Computed values

formula; space group; system; theory; remark; result; measured
Mn₂Pd₄InPb; No. 166; -; r²SCAN; -; "electronic density of states near the Fermi level (within about 0.2 eV) 0.380 states/eV per atom; degree of spin polarisation around E_F -12.23 %; largest local spin magnetic moment μ_spin 4.319 μ_B"; -
Y₂Mn₃NiSi₄; No. 115; -; PET-OMat-S (machine-learned potential); -; "elastic stiffness constant C44 92.13 GPa; Poisson's ratio (Voigt–Reuss–Hill average) 0.256; longitudinal acoustic velocity (polycrystalline average) 6.561 km s⁻¹; isotropic aggregate V_S 3.758 km s⁻¹; Debye temperature (elastic) 499.9 K"; -
YbCl₂; No. 164; -; r²SCAN+rVV10; -; electron band mass 0.73 m_0; -
FeSi₂; No. 139; -; HISS; -; computed E_gap 0.0 eV; FeSi2 (Cmce): band gap = 0.87 eV (direct, optical absorption)
C₄H₅N₃O₅; No. 2; at 3 GPa; PET-OMat-S+D3(BJ) (machine-learned potential); -; mean atomic volume 8 Å3/atom; C4H5N3O5 (P-1) at ambient pressure: volume = 9.84 Å³/atom (170 K, diffraction)
TiCoB₂; No. 14; -; PET-OMat-S (machine-learned potential); -; bulk modulus B 216 GPa; -
Sr₂Lu₂O₅; No. 123; -; WC; -; computed E_gap 2.2 eV; -
V₅Tl; No. 65; -; HSE06; without LO-TO splitting; highest optical phonon frequency at Γ 334 cm^-1; -
HfSe₂; No. 205; -; HSE06+D3(BJ); -; "computed lowest direct bandgap 0.784 eV; total energy with respect to the Pnma structure 145.5 meV/atom"; HfSe2 (1T, P-3m1): smallest direct gap = 2.02 eV (reflectivity)
AuSn₄P₂; No. 12; -; rev-vdW-DF2; -; electronic density of states near the Fermi level (within about 0.2 eV) 0.329 states/eV per atom; -
antiperovskite Ca3SnO; Pm-3m; +1.5% biaxial strain in the (110) plane; SevenNet-l3i5 (machine-learned potential); -; "elastic strain energy 3.505 meV/atom; ⟨σ_∥⟩ (tension positive) 1.609 GPa"; -
Pd₂TeSeO₆; No. 8; under uniaxial strain of +2% in the [010] direction, other dimensions fixed; PBE0; -; computed lowest direct bandgap 3.463 eV; -